ScLiRb2F6 (space group Fm-3m, no. 225); r2SCAN; volume: 14 Å³/atom
tetragonal perovskite barium titanate; HSE06, of the electrons alone, at long wavelengths; birefringence: 0.114; refractive index: 2.215; vs experiment: size of the birefringence = 0.056 (single crystal, at 546 nm, 298 K), refractive index = 2.4 (average)
RuRe2B (space group C2/m, no. 12); r2SCAN; energy of formation: -0.2 eV/atom
YCuTe2 (space group P63mc); HSE06+D3; computed least direct gap: 1.96 eV; density: 6.28 g/cm³; energy above competing phases: 41 meV/atom
Ga4YbLi (space group P-6m2, no. 187); r2SCAN; net moment: 0.0 μB/atom
ThNI (space group P4/nmm); r2SCAN+rVV10; mean electron mass: 0.81 m_e
CdTh3N (space group Pm-3m, no. 221); r2SCAN; net moment: 0.0 μB/atom
ZnCd2Ge3O9 (space group P-3, no. 147); an optimally tuned hybrid (PBE-based, with a spin-orbit correction); computed excess of the least direct gap over the band gap, by the optimally tuned hybrid: 0.15 eV
ZnIO6N (space group P3, no. 143); r2SCAN+rVV10; net moment: 0.0 μB/atom
LaBC5 (space group Amm2, no. 38); r2SCAN; net moment: 0.0 μB/atom
Na3SeF (space group Pm-3m, no. 221); r2SCAN; energy of formation: -1.9 eV/atom
HIO (space group Pnma, no. 62); r2SCAN+rVV10; volume: 21 Å³/atom
PdCs2Cl4F (space group Amm2, no. 38); r2SCAN; highest vibration at Γ, without the longitudinal shift: 459 cm⁻¹
CsPb2F5 (space group I4/mmm); r2SCAN+rVV10; energy of formation: -2.7 eV/atom
Th4Os3 (space group I-43d); PBEsol; mean linear thermal expansion at 300 K in the full quasi-harmonic approximation by PBEsol: 9.0 10⁻⁶/K; share of the other modes' expansion at 300 K that stiffening modes cancel, by PBEsol: 0.0 %; mismatch with 8 × 10⁻⁶/K of the mean linear thermal expansion from 300 to 1000 K by PBEsol: 0.6 10⁻⁶/K
SnPbI4 (space group C2/m, no. 12); a calculation of effective masses (r2SCAN on HSE06+D3's structure, without spin-orbit coupling); distance from the holes' edge to the other spin's: 0.00 eV
tellurite (tellurium dioxide); r2SCAN; electronic permittivity: 4.74; vs experiment: TeO2 (alpha, tetragonal paratellurite, P41212): electronic permittivity = 5.38 (single crystal, along c, 300 K, FT-IR reflectance)
Ru4La3I (space group P-6m2, no. 187); r2SCAN+rVV10; net moment: 0.0 μB/atom
Hg2SCN (space group C2/m, no. 12); r2SCAN+D4; volume: 22 Å³/atom
RbClF4 (space group P4/m, no. 83); r2SCAN; computed least direct gap: 4.06 eV
chromium trioxide (CrO3) (space group Ama2, no. 40); G0W0@r2SCAN, before the exciton; computed band gap by G0W0, before the exciton: 3.94 eV
Al3Ta2Zr3B (space group P63/mcm, no. 193); r2SCAN; energy of formation: -0.5 eV/atom
Hf2LiN3 (space group Cmce, no. 64); HSE06; computed band gap: 1.4 eV
PtMoV (space group P4/mmm, no. 123); r2SCAN; volume: 15 Å³/atom